First-principles data

## ordered In₀.₂₅Ga₀.₇₅Se [Cm, monoclinic], +1.6% biaxial strain parallel to (100), zero out-of-plane strain
GLLB-SC results
average electron effective mass: 0.13 m₀

## HfZr₂GeO₈ [Cm, monoclinic]
GGA-PBE results
ΔHf: -2.94 eV/atom

## intermetallic Ti₃NbCo₈ [P-4m2, tetragonal], +2% axial strain in the [110] direction
PET-OMat-S (machine-learned potential) results
strain-induced change in total energy: 3.157 meV atom⁻¹
σ_uniaxial (tensile > 0): 4.054 GPa

## hafnium copper germanide HfCuGe [I4/mmm, tetragonal]
GGA-PBEsol results
ΔHf: -0.57 eV/atom

## germanium selenide (GeSe), 2D sheet, in-plane εxx = εyy = -1.5%
HSE06@PBE results
calculated band gap: 1.00 eV

## intermetallic FeCo₂Ni₄Zn [Pmm2, orthorhombic]
vdW-DF2 results
remark: doubtful: it includes the strain energy of another functional's geometry
ΔHf: 0.03 eV/atom

## intermetallic Ag₃Cu₃Sn₂ [R3m, rhombohedral]
PET-OMat-S (machine-learned potential) results
ΔHf: 0.09 eV/atom

## YAl2Si2 [P-3m1]
GGA-PBEsol results
electronic DOS in a window of about ±0.2 eV centered on the Fermi energy: 0.322 states/eV per atom

## In4GaAs2Sb3 [I-4m2]
GGA-PBE results
average volume per atom: 32.3 Å3/atom

## rhombohedral antimony
GGA-PBE results
frequency of the lowest Γ-point optical mode (negative values denote imaginary frequencies): 104.5 cm-1

## Ta₃Nb₃C₄N₂ [Pm, monoclinic], +4.5% axial strain in the [001] direction
r²SCAN results
average volume per atom: 12.2 Å3/atom

## 4H-zinc sulfide, (0001) plane strained biaxially by +3%
r²SCAN results
average electron effective mass: 0.19 m₀
measured: unstrained ZnS (hexagonal (C6v)): electron mass = 0.28 m_e (single crystal)

## SrAl4 [I4/mmm], -0.8% biaxial strain in the (100) plane
LDA results
frequency of the lowest Γ-point optical mode (negative values denote imaginary frequencies): 48.02 cm-1

## hafnium titanium niobium nitride HfTiNbN₃ [P3m1, trigonal]
PET-MAD-S 1.6 (machine-learned potential) results
remark: without LO-TO splitting
highest-frequency Γ mode without LO–TO splitting: 551 cm-1

## hafnium vanadium aluminum carbide HfVAlC [P-3m1, trigonal], ordered, space group P-3m1, 25% unlike pairs
GGA-PBE results
electronic DOS in a window of about ±0.4 eV centered on the Fermi energy: 0.527 states/eV per atom
configurational energy relative to the ordered P-3m1 structure containing 0% unlike pairs: 8.612 meV atom⁻¹

## ordered Si₀.₅Sn₀.₅ [P3m1, trigonal]
GFN1-xTB (tight binding) results
average volume per atom: 27.3 Å3/atom

## copper chromium hafnium selenide CuCrHfSe₄ [P2/m, monoclinic]
GGA-PBE results
calculated band gap: 0.00 eV

## intermetallic Au₄CuAgSn₆ [P3m1, trigonal], +1% axial strain in the [0001] direction
GGA-PBEsol results
remark: doubtful
strain-induced change in total energy: 0.948 meV atom⁻¹

## Sn₂CSi [R3m, rhombohedral], (0001) plane strained biaxially by -0.5%
PET-OMAD-S (machine-learned potential) results
strain-induced change in total energy: 0.460 meV atom⁻¹
avg. in-plane stress (+ = tension): -0.715 GPa

## yttrium niobate (YNbO₄) [P-4m2, tetragonal]
GGA-PBEsol results
ΔHf: -3.08 eV/atom

## Li5PO [F-43m]
PET-OMat-S (machine-learned potential) results
average volume per atom: 14.7 Å3/atom

## cubic perovskite calcium stannate
LDA results
average electron effective mass: 0.22 m₀

## Hf₂TiSe₃Te₃, 2D sheet
GGA-PBEsol results
calculated band gap: 0.00 eV

## GaAl2B2N5 [R3m], -2.4% uniaxial strain along [0001]
SevenNet-l3i5 (machine-learned potential) results
strain-induced change in total energy: 8.670 meV atom⁻¹
σ_uniaxial (tensile > 0): -12.92 GPa

## SnS [Pnma], -0.8% biaxial strain in the (010) plane
GGA-PBEsol results
remark: doubtful
mean electronic dielectric constant ε∞: 19.48
mean long-wavelength refractive index: 4.413
measured: SnS (Pnma): refractive index = 3.6 (single crystal, doped, infrared reflectivity); unstrained SnS (Pnma): electronic permittivity = 14 (single crystal, along c, 300 K, oscillator fit to polarised far-infrared reflectivity)

## ordered Zr₀.₅Ti₀.₅N [R-3m, rhombohedral], (0001) plane strained biaxially by +1.6%
GGA-PBEsol results
average volume per atom: 10.8 Å3/atom

## Ga₆P₅As [P-4m2, tetragonal]
PET-MAD-S 1.6 (machine-learned potential) results
average volume per atom: 20.6 Å3/atom

## lead zirconium titanium oxide Pb₃ZrTi₂O₉ [Cmmm, orthorhombic]
GGA-PBEsol results
ΔHf: -2.41 eV/atom

## RuAl2 [P-3m1], on the lattice of CoAl2
GGA-PBEsol results
avg. NN distance rNN: 2.493 angstrom
Ru-site bond length averaged over the 6 nearest neighbours: 2.493 angstrom

## Zn6S3Se2Te [P3m1]
GGA-PBEsol results
remark: doubtful: the gap is so narrow that the bands may be crossed or inverted
calculated direct band gap: 0.074 eV

## Zr₃CN₂ [Immm, orthorhombic], +2% axial strain in the [001] direction
CHGNet 0.3.0 (machine-learned potential) results
average volume per atom: 12.6 Å3/atom

## SbVS4 [P-6m2]
rVV10 results
ΔHf: -0.39 eV/atom